Computed values

Within r2SCAN, norsethite BaMg(CO₃)₂ (space group R3̄c) is found to have a volume of 12.2 Å³/atom. As measured, BaMg(CO3)2 (R32) has a volume of 12.21 Å³/atom (diffraction).
CaBeGe (space group P4/nmm) was studied in r2SCAN, where its mean surface energy of the equilibrium shape equals 0.69 J/m², its share of the equilibrium shape on its main form of face equals 50 %, its flatness of the equilibrium shape equals 1.79, its elongation of the equilibrium shape equals 1, its sphericity of the equilibrium shape equals 0.86 and its formation energy of a 5 nm particle equals -0.335 eV per atom.
Rb₆MnW₂O₁₂ (space group C2/m) was studied in r2SCAN+U, where its bulk modulus equals 29 GPa.
Within r2SCAN, a neutral O vacancy in Lu2Zn6Th2O6S7 (space group Amm2) is found to have a change of the net moment by a vacancy of 0.00 μB.